[HISS+SOC] Al₂Ga₃AsN₂P₂ [Cm, #8]: theoretical lowest direct band-gap energy E_dir = 0.651 eV
[HSE06] h-BN-type ZnO [P63/mmc]: cell volume per atom = 12 A^3/atom; vs measured: ZnO (P63mc): volume = 11.90 Å³/atom (293 K, diffraction)
[LDA+U] Cu2ZnSnS4 [I-4], +2.4% biaxial strain in the (001) plane: theoretical lowest direct band-gap energy E_dir = 0.370 eV
[optPBE-vdW] BaPo [Fm3̄m, #225]: cell volume per atom = 47 A^3/atom